First-principles data

| Crystal | Symmetry | System | Theory | Remark | Theoretical energy band gap [eV] | measured |
|---|---|---|---|---|---|---|
| rhombohedral AlBiF$_{6}$ | R$\bar{3}$ | at a pressure of 4 GPa | HSE06 | - | 7.1 | - |
| monoclinic InAgAu$_{4}$ | C2/m | +1.6% uniaxial strain parallel to [001] | HSE06 | - | 0.0 | - |
| orthorhombic BiCoS | Pmn2$_{1}$ | biaxially strained by +2.25% in the (010) plane | rev-vdW-DF2 | - | 0.0 | - |
| monoclinic scandium dioxide (ScO$_{2}$) | C2/m | +3% uniaxial strain parallel to [100] | mBJ | - | 4.8 | - |
| orthorhombic GaInB$_{2}$As$_{4}$ | Amm2 | constrained to the InGaB$_{2}$P$_{4}$ lattice | HSE06 | doubtful | 0.3 | - |
| orthorhombic WTa$_{2}$HfC$_{4}$ | Pmm2 | - | r2SCAN-L | - | 0.0 | - |
| trigonal Mg$_{2}$Ba$_{3}$ | P$\bar{3}$m1 | - | WC | - | 0.0 | - |
| hexagonal InLu$_{2}$ | P6$_{3}$/mmc | - | HSE06 | - | 0.0 | - |
| tetragonal BiZn$_{4}$CsAs$_{2}$ | P4/mmm | -2% uniaxial strain parallel to [001] | PBEsol+SOC | - | 0.0 | - |
| triclinic AlSeCl$_{7}$ | P1 | at a pressure of 2 GPa | HSE06+D3(BJ) | - | 4.1 | - |
| monoclinic ordered TiTe$_{2.5}$Se$_{0.5}$ | Pm | - | HSE06+D3(BJ) | - | 0.0 | - |
| rhombohedral manganese disulphide (MnS$_{2}$) | R$\bar{3}$m | - | r2SCAN+rVV10 | - | 0.3 | MnS2 (Pa-3): band gap 2.0 eV (approximate value quoted from Zhou et al.) |
| rhombohedral Sn$_{2}$PbSrO$_{6}$ | R3 | +1.6% strain along the [0001] axis, no transverse cell relaxation | GGA-PBEsol | - | 2.4 | - |
| tetragonal In$_{2}$KClBr$_{2}$ | I4/mmm | - | GW (G0W0 from r2SCAN) | - | 2.9 | - |
| Al4AsSb3 | Amm2 | at 2 GPa | HSE06 | - | 1.2 | - |
| monoclinic PtSnSe$_{4}$ | P2/m | - | HSE06 | - | 0.0 | - |